DFT results

Experiment gives CH4ON2 (P-421m) an optical gap of 6.18 eV (optical data). When tetragonal urea (CH4ON2) is calculated with hybrid DFT (HSE06), the computed minimum direct energy gap is 6.65 eV.

As measured, FeCo (Pm-3m) has a volume of 11.66 Å³/atom (diffraction). We ran DFT (r2SCAN) on B2 FeCo (space group Pm-3m) and found that its average volume per atom is 11 Å^3/atom.

When (C5H6N5)2Cl2·H2O (space group P2/c) is calculated with DFT (r2SCAN), the electronic part of the relative permittivity at the r²SCAN level is 2.84.

We ran DFT (r2SCAN) on NdPd4As2 (space group P42/mnm) and found that its volumetric mass density is 9.76 g cm⁻³, its E_compound − E_competing phases is -15 meV atom⁻¹ and its total DOS at the Fermi energy is 0.51 per eV per atom.